Calculated properties

At the r²SCAN+D3(BJ) level, Ag15P4S16Cl3 (I-43d, cubic) shows a cell volume per atom of 21 Å^3/atom. Experiment gives Ag15P4S16Cl3 (I-43d) a volume of 21.49 Å³/atom (diffraction).
According to hybrid DFT (HSE06), BeO (P42/mnm) (-3% uniaxial strain along [100], other dimensions held) has an average nearest-neighbour interatomic distance of 1.601 angstrom, a smallest first-neighbour distance of oxygen of 1.601 angstrom and a maximum distance from O to its first-shell neighbors of 1.654 angstrom.
According to BLYP, intermetallic TaCoNiPt (F-43m, cubic) has a ΔH_f of -0.3 eV per atom.
According to MACE-MPA-0 (machine-learned potential), CoCuO4 (cobalt copper oxide) (Cmmm, orthorhombic) has a cell volume per atom of 10 Å^3/atom.